GdO2 [C2/m] / PBEsol / largest single-site spin moment (m_max): 6.849 Bohr magnetons
Eu2H3Br(11-20) surface [P-3m1], film thickness 7.9 Å / HSEsol / largest single-site spin moment (m_max): 6.736 Bohr magnetons
LaCu2F6(110) surface [C2/m], film thickness 3.7 Å / r2SCAN / largest single-site spin moment (m_max): 0.428 Bohr magnetons
M-type LuTaO4 [C2/c], Hf substituting for Lu, 1 in 4 / HSE06 (remark: doubtful: differences from other cells or methods may come from unequal k-meshes, smearings or other settings) / largest single-site spin moment (m_max): 0.421 Bohr magnetons
AgCd2InS4 [I-42m], Pb(In) center, substitution level 1/5 / HSE03 / largest single-site spin moment (m_max): 0.144 Bohr magnetons
NaLa2RuO6 [P21/c] / GAM (remark: not the ground state) / largest single-site spin moment (m_max): 2.034 Bohr magnetons; vs experimental value: ordered moment 1.87 μB (monoclinic double perovskite, for Ru, 4 K, neutron powder diffraction)
perovskite RbMnF3 [Pm-3m] / DD-RSH-CAM (remark: not the ground state) / largest single-site spin moment (m_max): 4.728 Bohr magnetons
BaFeTeO6(11-20) surface [P312], film thickness 5.1 Å / r2SCAN (remark: doubtful) / largest single-site spin moment (m_max): 2.873 Bohr magnetons